compound  space group  system  observed  method  remark  result
InCrBr7  P-1  -  -  r2SCAN+U+rVV10  -  mean atomic volume 29.6 Å³/atom
trivanadium silicide  Fm3̄m, #225  -  -  r²SCAN  -  net magnetic moment μ 0.00 μ_B/atom
NbMoFeRu₃ZnSn  P4/nmm, #129  -  -  GGA-PBEsol  -  B0 244 GPa
AgInS2  R3m  -  AgInS2 (R-3m): volume = 19.76 Å³/atom (diffraction)  r²SCAN  -  mean atomic volume 21.9 Å³/atom
ZnSn₂Sb₂  C2, #5  -  -  HSE06+D3  -  calculated direct band gap 0.54 eV; density 5.89 g/cm³
NaAsN2  I-42d  (101) surface  -  r²SCAN  may be polar  surface energy γ 1.75 J/m^2
Na₇VO₆  P4₂/nnm, #134  -  -  r²SCAN  -  modulus of elasticity in shear 19 GPa; tensile modulus 49 GPa
Co₃Au  Pccm, #49  -  -  r²SCAN  -  net magnetic moment μ 1.45 μ_B/atom
GeV₃OS₄  P1̄, #2  -  -  r2SCAN+rVV10  -  enthalpy of formation -1.28 eV atom⁻¹
ZnNiO₂  Fd3̄m, #227  -  -  r2SCAN+U  -  max. atomic moment 1.69 μB; saturation magnetic polarisation Js 0.00 T; energy advantage of parallel spin alignment over the best alternative arrangement -5 meV per magnetic atom
Y₄CoSi₂  Pm, #6  -  -  r²SCAN  -  density 4.84 g/cm³; E_hull (compound itself excluded from the hull) 37 meV atom⁻¹; cohesive energy per atom 4.95 eV atom⁻¹; electronic density of states at the Fermi level N(EF) 0.51 per eV per atom
WCr2Be4B4  I4/mmm  -  -  r²SCAN  -  mean atomic volume 8.2 Å³/atom